Simulation summary

With SevenNet-l3i5 (machine-learned potential), we obtain for IrCoCu₄Al₆ (P2/m) a cell volume per atom of 13.8 A^3/atom.

Calculations on HfO₂ (P4₂/nmc) with vdW-DF-cx yield a cell volume per atom of 11.0 A^3/atom. Experimentally, HfO2 (P21/c) has a volume of 11.53 Å³/atom (diffraction).

With GW (G0W0 from PBE), we obtain for alpha-NaOH (Cmcm) (-1.5% uniaxial strain along [100]) a calculated direct gap Eg,dir of 5.670 eV.

With WC, we obtain for Li₂BiNbO₆ (R3) a ΔHf of -1.94 eV per atom.